Computed values

GeSiO4 (P21/c), (001) surface, 4.7 Å film; MACE-MPA-0+D3(BJ) (machine-learned potential); γ_surf 1.31 J/m2
InGaNAs (Pmc21); PET-OMat-S (machine-learned potential); G_VRH 30.91 GPa; VRH Young's modulus 81.91 GPa; largest normal-mode wavenumber at the simulation cell's Brillouin-zone center 464.5 cm-1; alloy formation enthalpy from the Pmc21 parent compounds In2NAs and Ga2NAs 65.8 meV/atom; Poisson's ratio (Voigt–Reuss–Hill average) 0.325; Vickers hardness (empirical model) 4.667 GPa
ordered W0.5Mo0.5S2 (Cm), atomically thin sheet, 1 monolayer; PBE+D3(BJ); valence band maximum below the vacuum level 5.81 eV
Al5InP3As3 (Cm); PBE; mean atomic volume 23.1 Å3/atom
Co (Fm-3m), (111) surface, 6.1 Å film; PBE; vacuum work function 5.00 eV [experiment: Co (fcc, Fm-3m): work function 5 eV]
AlSb (F-43m), (110) surface, 4.4 Å film; HSE06@PBE; CBM depth below vacuum 3.42 eV [experiment: electron affinity 3.6 eV (single crystal, (110) face, 300 K)]
bismuthinite (Bi2S3); PBE+D3(BJ); lattice parameter a 11.14 angstrom; b 3.977 angstrom; c 10.96 angstrom; mass density 7.032 g/cm3; average nearest-neighbour interatomic distance 2.688 angstrom; average interlayer distance d 5.571 angstrom [experiment: a = 11.322 Å (powder X-ray diffraction, on the paper's own axes), density 6.82 g/cm³]
GdN (Fm-3m), (001) surface, 7.3 Å film; PBEsol; total magnetic moment per atom 3.50 μ_B/atom
In2Ga4PSb5 (Pm); PBE; mean atomic volume 30.4 Å3/atom
CdGePAs (R3m); PBEsol (remark: without LO-TO splitting); highest-frequency Γ mode without LO–TO splitting 303 cm-1
ordered Hf0.5Ti0.5O2(100) slab (I-4m2), t_film = 7.8 Å; PW91 (remark: doubtful: it includes the strain energy of another functional's geometry); γ_surf 0.66 J/m2
Mn3Fe4(0001) slab (R-3m), t_film = 5.6 Å; r2SCAN (remark: doubtful: it includes the strain energy of another functional's geometry); γ_surf 3.17 J/m2
GeSiC (C2/m), gallium replacing silicon (GaSi), 8.33% Ga substitution; PBE; DOS within ~0.4 eV of E_F 0.094 states/eV per atom
ZrO2(100) slab (Pca21), t_film = 5.3 Å; PBEsol (remark: doubtful: the cells may differ in a second way, such as a distortion that only some of them made, so their differences needn't come from the stated change); γ_surf 1.28 J/m2 [experiment: ZrO2 (monoclinic, P21/c): mean surface energy 3.4 J/m² (surface enthalpy, anhydrous surface, averaged over facets, calorimetry on nanoparticles)]
WTiTe2Se2, atomically thin sheet; r2SCAN; DOS within ~0.4 eV of E_F 0.500 states/eV per atom
Si2SnGe (P4/mmm); PBEsol; bulk modulus B 81 GPa